Mg2BeGa4Al2Te12 (C2) was studied in DFT (r2SCAN), where its net magnetization equals 0.00 μB per atom.
Within DFT (r2SCAN), CoNi2Zn (Fm-3m) is found to have a volumetric mass density of 8.86 g cm⁻³, an atomization energy per atom of 3.93 eV per atom and a DOS at the Fermi level of 0.683 per eV per atom.
NaTeOF5 (P-1) was studied in hybrid DFT (HSE06), where its calculated bandgap energy equals 4.34 eV.
ZrS2 (Pnma) was studied in r²SCAN+rVV10, where its bulk modulus K equals 39 GPa. Experiment gives ZrS2 (P-3m1) a bulk modulus of 32.7 GPa (powder, synchrotron XRD without pressure medium).